Task: estimate the PBEsol+DMFT result for orthorhombic CuRhMo2 [Pmmm].
Answer: long-time d-shell moment in the paramagnet (maximum over sites) 0.124 Bohr magnetons, largest instantaneous d-shell magnetic moment 1.771 Bohr magnetons and m*/m_band 1.118

Q: What does HISS+SOC give for BaLaF5 [C2/c]?
A: The average volume per atom is 17 Å³ per atom.

Task: estimate the HSE06 result for MgZn3Se4 [Pmm2] (remark: doubtful: it includes the strain energy of another functional's geometry).
Answer: enthalpy of formation -1.0 eV/atom

Q: What does SCAN+rVV10 give for orthorhombic RbCsAsBr5 [Imm2]?
A: The orientationally averaged effective hole mass (harmonic average) is 1.784 m_e and the Cs2AsBr5–Rb2AsBr5 mixing energy (I4mm endmembers as reference) is 2.871 meV/atom.

Q: What does r2SCAN give for cubic PbNi2Ta [Fm-3m]?
A: The density of states N(E) averaged over approximately EF ± 0.2 eV is 0.419 states/eV per atom and the ⟨vF⟩ is 5.126 10⁵ m/s.

Task: estimate the r2SCAN result for Ta5W [P4/mmm].
Answer: theoretical density 17.09 g/cm³, average nearest-neighbor distance 2.820 angstrom, unit-cell edge length a 3.268 angstrom, cell length c 9.902 angstrom and mean bond length between the W site and its 8 nearest neighbours 2.795 angstrom

Q: What does HISS give for SrPtO3 [Imma]?
A: The theoretical energy gap is 2.2 eV.

Task: estimate the SCAN+rVV10 result for rhombohedral GaYH6 [R-3m].
Answer: average volume per atom 8 Å³ per atom

Task: estimate the LDA result for L12 Pt3Zr (+0.75% (001) biaxial strain).
Answer: average volume per atom 16 Å³ per atom
As measured, unstrained Pt3Zr (Pm-3m) has a volume of 15.88 Å³/atom (diffraction).

Q: What does LDA give for trigonal Al2Ga3BAs6 [P3m1] (-0.8% (0001) biaxial strain)?
A: The strain-induced change in total energy is 1.489 meV/atom and the average in-plane stress (tensile positive) is -1.430 GPa.

Task: estimate the LDA result for tetragonal SnIrCa [P4/nmm].
Answer: theoretical energy gap 0.0 eV

Task: estimate the r2SCAN result for tetragonal GaZn2NaO4 [I-42m] (-1% (110) biaxial strain).
Answer: strain-induced change in total energy 1.127 meV/atom and average in-plane stress (tensile positive) -1.457 GPa

Task: estimate the SevenNet-0 (machine-learned potential) result for tetragonal Hf2Pb3O7 [I4/mmm].
Answer: average volume per atom 15 Å³ per atom

Task: estimate the r²SCANh result for Ag2SiS3 [Cc] (at 4 GPa).
Answer: theoretical energy gap 2.7 eV

Q: What does r2SCAN give for monoclinic NiVSi [C2/m] (in the unit cell of TaNiSi)?
A: The density of states N(E) averaged over approximately EF ± 0.2 eV is 0.791 states/eV per atom, the unscreened plasma energy averaged over polarisation directions is 2.912 eV and the bulk resistivity × MFP, directional mean is 14.90 10⁻¹⁶ Ω m².

Q: What does PBEsol give for hexagonal Li10N3Br [P-6m2] (-1% (0001) biaxial strain)?
A: The lowest optical-branch frequency at the BZ center (negative for an imaginary mode) is 33.26 cm-1.

Task: estimate the LDA result for orthorhombic Ti3Zr3Te4 [Amm2] (under uniaxial strain of -1% in the [100] direction).
Answer: strain-induced change in total energy 1.268 meV/atom and σ_uniaxial (tensile > 0) -1.761 GPa

Q: What does r2SCAN give for CrB-type tungsten monoboride (under uniaxial strain of -2.4% in the [010] direction) (remark: without LO-TO splitting)?
A: The highest-frequency Γ mode without LO–TO splitting is 644 cm-1.

Task: estimate the r2SCAN result for D019 SnNi3 (+0.8% (10-10) biaxial strain).
Answer: cell length c 4.242 angstrom, theoretical density 9.675 g/cm³, average nearest-neighbor distance 2.533 angstrom, minimum first-shell coordination distance d_min of Sn 2.615 angstrom, maximum distance from Sn to its first-shell neighbors 2.646 angstrom and perpendicular strain ε⊥ along the (10-10) normal -0.658 %
Measurements on unstrained SnNi3 (DO19 (r), P63/mmc) find a = 5.286, c = 4.243 Å.

Task: estimate the PBEsol+SOC result for rhombohedral IrFe3Sc2 [R-3m].
Answer: total magnetic moment per atom 0.8 μ_B/atom

Task: estimate the r2SCAN result for tetragonal SnBe2SiP4 [I-4] (+1% (001) biaxial strain).
Answer: average volume per atom 18 Å³ per atom

Task: estimate the PBEsol+DMFT result for rhombohedral TiYBr6 [R3].
Answer: long-time d-shell moment in the paramagnet (maximum over sites) 1.003 Bohr magnetons and largest instantaneous d-shell magnetic moment 1.437 Bohr magnetons

Task: estimate the SevenNet-0 (machine-learned potential) result for rhombohedral RuLaBa2O6 [R-3] (+0.75% (0001) biaxial strain) (remark: not the ground state).
Answer: lowest optical-branch frequency at the BZ center (negative for an imaginary mode) 47.55 cm-1

Task: estimate the LDA result for orthorhombic copper germanate [Pmma] (under uniaxial strain of -1.5% in the [010] direction) (remark: not the ground state).
Answer: max. atomic spin moment ms 0.000 Bohr magnetons

Task: estimate the PBEsol+DMFT result for trigonal MnW2S4Se2 [P3m1] (remark: not the ground state).
Answer: long-time d-shell moment in the paramagnet (maximum over sites) 2.252 Bohr magnetons and largest instantaneous d-shell magnetic moment 2.808 Bohr magnetons

Task: estimate the SOGGA result for cubic Co4CuNb [F-43m].
Answer: theoretical energy gap 0.0 eV

Task: estimate the PBEsol+SOC result for CsLi2N [P1].
Answer: orientationally averaged effective hole mass (harmonic average) 1.315 m_e

Task: estimate the PBEsol result for tetragonal CuAu3 [I4/mmm] (+2.4% (100) biaxial strain).
Answer: average volume per atom 16 Å³ per atom
In the lab, unstrained CuAu3 (Pm-3m) shows a volume of 15.76 Å³/atom (diffraction).

Task: estimate the LDA result for cubic PdMn3C [Pm-3m] (remark: not the ground state).
Answer: density of states N(E) averaged over approximately EF ± 0.2 eV 1.407 states/eV per atom, max. atomic spin moment ms 0.000 Bohr magnetons and spin polarization near the Fermi level -10.09 %

Q: What does MACE-MPA-0 (machine-learned potential) give for ScZr2N2 [Immm] (remark: without LO-TO splitting)?
A: The highest-frequency Γ mode without LO–TO splitting is 470 cm-1.

Task: estimate the TM result for tetragonal ZnCuZrSc [P4mm] (in the unit cell of ScZrAuZn).
Answer: density of states N(E) averaged over approximately EF ± 0.2 eV 1.235 states/eV per atom and ⟨vF⟩ 1.873 10⁵ m/s

Q: What does MACE-MPA-0 (machine-learned potential) give for monoclinic Sn4Sr4AsP3 [Cm]?
A: The max. Γ phonon freq. (computed cell) is 311.0 cm-1 and the SrSnAs–SrSnP mixing energy (Cmcm endmembers as reference) is 6.202 meV/atom.